First-principles data

HSE06 gives CrGa (Pm-3m, cubic) a net magnetic moment μ of 0.00 μB per atom. PBEsol gives Sc3CoPt2 (P4/mmm, tetragonal) a net magnetic moment μ of 0.07 μB per atom. PBEsol predicts that Hf2Mn2N (Cmmm) has a net magnetic moment μ of 0.64 μB per atom. LDA predicts that Fe3Co4Ni5 (P4/mmm, tetragonal) has a net magnetic moment μ of 1.43 μB per atom. HSE06 predicts that Cs5CoSeO2 (P4/mmm, tetragonal) has a net magnetic moment μ of 0.22 μB per atom. WC predicts that MnCoFe2 (P4/mmm, tetragonal) (+1.5% uniaxial strain parallel to [001]) has a net magnetic moment μ of 1.84 μB per atom. HSE06 gives Cr2Cu2SbS6 (C2/m) (spins 120° spiral) a net magnetic moment μ of 0.00 μB per atom. PBEsol gives Sr2CoSbO6 (I4/m) (remark: not the ground state) a net magnetic moment μ of 0.32 μB per atom. PBEsol gives CoCuAl (P3m1, trigonal) a net magnetic moment μ of 0.50 μB per atom. LDA gives ScMnAsO (P4/nmm, tetragonal) (ferromagnetic alignment) (remark: doubtful) a net magnetic moment μ of 0.35 μB per atom. In the lab, UCu2Si2 (I4/mmm) shows a net moment of 0.35 μB/atom (at 2 K, by magnetisation measurements, on a single crystal). TASK gives UCu2Si2 (I4/mmm, tetragonal) a net magnetic moment μ of 0.53 μB per atom. r²SCAN predicts that Ni3Au4 (I4/mmm) (spins alternating (100) planes) has a net magnetic moment μ of 0.00 μB per atom.